According to r2SCAN, trigonal Cr₂NiO₃ [P3̄m1] has a heat of formation of -1.4 eV atom⁻¹.
According to MACE-MPA-0 (machine-learned potential), monoclinic ScCu₂AlO₄ [P2/m] has an atomic volume of 12 Å^3/atom.
According to revPBE+D3(BJ), Ga2AlBAs4 [Pm] (-0.75% uniaxial strain along [100]) has a theoretical band-gap energy of 0.5 eV.
At the PBE level, hexagonal ScCuSi [P6̄2m] shows a heat of formation of -0.7 eV atom⁻¹.
At the PBEsol level, tetragonal In₆AlAs₇ [I4̄m2] (-4.5% uniaxial strain along [110], other dimensions held) shows a strain energy of 14.74 meV/atom and a uniaxial stress (tension positive) of -3.905 GPa.
According to GLLB-SC, Sr2Br3I [P-6m2] (+1.5% biaxial strain in the (10-10) plane) has a theoretical band-gap energy of 6.7 eV.
According to rev-vdW-DF2, tetragonal YSc₂N₃ [I4/mmm] has a lowest optical-branch frequency at the BZ center (negative for an imaginary mode) of 70.85 cm-1.
At the RPBE level, Hf2MnCo [I4mm] (remark: doubtful: it includes the strain energy of another functional's geometry) shows a relative energy vs. the P4/mmm ordering with 33% heteroatomic pairs of 10.10 meV/atom.
At the PET-OMAD-S (machine-learned potential) level, monoclinic Li₂CdSiO₄ [C2/m] (+2.4% biaxial strain in the (001) plane) shows a strain energy of 7.185 meV/atom and a half-trace of the in-plane stress tensor (compression negative) of 4.726 GPa.
Experimentally, LaSb (Fm-3m) has a volume of 34.17 Å³/atom (diffraction). According to revPBE, rock-salt LaSb [Fm-3m] has an atomic volume of 36 Å^3/atom.
In the lab, Ba2BiTaO6 (R-3) shows a band gap of 3.2 eV (film, 40 nm, optical absorption). At the GW (G0W0 from PBE) level, Ba2BiTaO6 [R-3] (-3% biaxial strain in the (0001) plane, other dimensions held) shows a theoretical minimum direct band gap of 3.444 eV.
At the SevenNet-0 (machine-learned potential) level, orthorhombic Al₃BSb₂As₂ [Pmm2] shows a lowest optical-branch frequency at the BZ center (negative for an imaginary mode) of 57.75 cm-1.
At the LDA level, rhombohedral BiSbSe₂Te [R3m] shows a Voigt–Reuss–Hill shear modulus of 28.65 GPa, an aggregate Young's modulus Y (VRH) of 71.46 GPa, a C11 of 93.24 GPa, a C12 of 27.86 GPa and a C13 of 32.03 GPa.
According to PBE, orthorhombic AgLiTa₂O₆ [Cmmm] (at 3 GPa) has a theoretical band-gap energy of 1.6 eV.
At the SevenNet-l3i5 (machine-learned potential) level, rhombohedral Sn₅S₃Te₂ [R3̄m] shows an atomic volume of 28 Å^3/atom.
At the PBEsol level, hexagonal AgBPb [P6₃/mmc] shows a density of states N(E) averaged over approximately EF ± 0.2 eV of 0.221 states/eV per atom.
Measurements on HfO2 (monoclinic, P21/c) find a smallest direct gap of 5.61 eV (powder, 300 K, diffuse reflectance). At the PBEsol0 level, anatase HfO₂ shows a theoretical minimum direct band gap of 7.155 eV.
According to PBE, ilmenite TiFeO3 [R-3] (+2.4% biaxial strain in the (0001) plane, other dimensions held) has a ⟨dNN⟩ of 1.959 Å, a minimum first-shell distance around O of 1.921 Å and a maximum distance from O to its first-shell neighbors of 2.197 Å.
According to LDA, rhombohedral Bi₄TeSe₃ [R3̄m] has a density of states N(E) averaged over approximately EF ± 0.2 eV of 0.538 states/eV per atom.
At the PBE level, trigonal CdHgS₂ [P3m1] shows a Voigt–Reuss–Hill shear modulus of 16.35 GPa, an aggregate Young's modulus Y (VRH) of 44.37 GPa, a C11 of 75.52 GPa, a C12 of 43.94 GPa and a C13 of 35.51 GPa.
In experiments on Ga0.5In0.5As (alloy), the band gap is 0.8 eV (polycrystal, 100 K, direct, n = 5e16 to 2.5e18 cm-3, photoconductivity). According to AM05, CuAu-type InGaAs₂ (at 1.5 GPa) has a theoretical band-gap energy of 0.0 eV.
According to r2SCAN, hexagonal LiErTa [P6₃/mmc] has a density of states N(E) averaged over approximately EF ± 0.2 eV of 1.634 states/eV per atom, a spin polarization near the Fermi level of -29.65 % and a maximum site-projected spin moment of 2.921 μB.
According to PBEsol, orthorhombic TaV₂NbSi₄ [Pmmm] has a cell parameter a of 3.380 Å, a cell length b of 4.407 Å, a c-axis lattice parameter of 7.564 Å, a ρ of 7.194 g/cc, a ⟨dNN⟩ of 2.535 Å and a minimum first-shell distance around Si of 2.533 Å.
According to PET-MAD-S 1.6 (machine-learned potential), TiSn3O8 [Immm] (-3% uniaxial strain along [100]) has a strain energy of 11.48 meV/atom and a uniaxial stress (tension positive) of -10.57 GPa.
According to PBEsol, trigonal Ge₃N₄ [P31c] (+2% biaxial strain in the (0001) plane, other dimensions held) has a strain energy of 12.55 meV/atom and a half-trace of the in-plane stress tensor (compression negative) of 8.002 GPa.
Experimentally, Si0.5Ge0.5 (alloy, amorphous) has an optical gap of 1.43 eV (film, hydrogenated a-Si,Ge:H, about 50 at.% Ge, magnetron sputtered, Tauc plot). At the GW (G0W0 from PBEsol) level, zinc-blende SiGe [F4̄3m] shows a theoretical band-gap energy of 1.0 eV.
According to PBEsol, orthorhombic Nb₂CN [Pmmn] (+2% uniaxial strain along [001]) has a cell parameter a of 3.097 Å, a cell length b of 4.390 Å, a c-axis lattice parameter of 6.400 Å, a ρ of 8.085 g/cc, a ⟨dNN⟩ of 2.186 Å and a minimum first-shell distance around Nb of 2.183 Å.
According to PBEsol, trigonal Zn₃SSe₂ [P3m1] (+1% uniaxial strain along [1-100], other dimensions held) has an effective mass of electrons of 0.11 m0.
At the PET-OMAD-S (machine-learned potential) level, tetragonal perovskite BaTiO₃ (+1% uniaxial strain along [001]) shows a strain energy of 0.343 meV/atom and a uniaxial stress (tension positive) of 0.828 GPa.
At the HSE06 level, a 2D sheet of MoSeTe (remark: doubtful: the step to a band edge, which was taken from another method's bands, may not hold here) shows an ionization potential of 5.0 eV.
According to PBE, Ti3GeO8 [P4/mmm] has an atomic volume of 9 Å^3/atom.
At the PBE+U level, YCrTeO6 [P-31c] shows a maximum site-projected spin moment of 2.920 μB.